{"compound": "Rb2PdSe2", "space_group": "Immm", "method": "r2SCAN+rVV10", "calculated VBM–CBM gap [eV]": 1.12}
{"compound": "K2Y4Cu4Se9", "space_group": "C2/m", "method": "an optimally tuned hybrid with spin-orbit coupling", "calculated VBM–CBM gap [eV]": 2.11}
{"compound": "Mg₂TaIr₃", "space_group": "Cmmm, no. 65", "method": "DFT-r2SCAN", "calculated VBM–CBM gap [eV]": 0.00}
{"compound": "LaHfSbO₆", "space_group": "P312, no. 149", "method": "DFT-HSE06", "calculated VBM–CBM gap [eV]": 5.18}
{"compound": "BaMgTe₂", "space_group": "Pnma, no. 62", "method": "DFT-r2SCAN", "calculated VBM–CBM gap [eV]": 1.69}
{"compound": "CuIn₃Sb₂Te₂", "space_group": "P4̄m2, no. 115", "method": "DFT-PBEsol", "calculated VBM–CBM gap [eV]": 0.00}
{"compound": "β-NaFeO2-type LGSe", "method": "G0W0 with spin-orbit coupling", "calculated VBM–CBM gap [eV]": 3.67, "measured": "band gap 3.3 eV (powder, diffuse reflectance)"}
{"compound": "ZnV3O(PO4)3", "space_group": "P21", "method": "r2SCAN+U", "calculated VBM–CBM gap [eV]": 0.85}
{"compound": "ZnAlON", "space_group": "Pmc2₁, no. 26", "method": "r2SCANh", "calculated VBM–CBM gap [eV]": 3.30}
{"compound": "Hg₇Cd₈WSe₈S₈", "space_group": "P1, no. 1", "method": "DFT-HSE06", "calculated VBM–CBM gap [eV]": 0.00}
{"compound": "CaIrO₃ (calcium iridate)", "space_group": "Pnma, no. 62", "method": "DFT-r2SCAN", "calculated VBM–CBM gap [eV]": 0.00, "measured": "CaIrO3 (post-perovskite, Cmcm): band gap 0.34 eV (resistivity)"}
{"compound": "Ca₃RhGa₃", "space_group": "Cmcm, no. 63", "method": "DFT-r2SCAN", "calculated VBM–CBM gap [eV]": 0.00}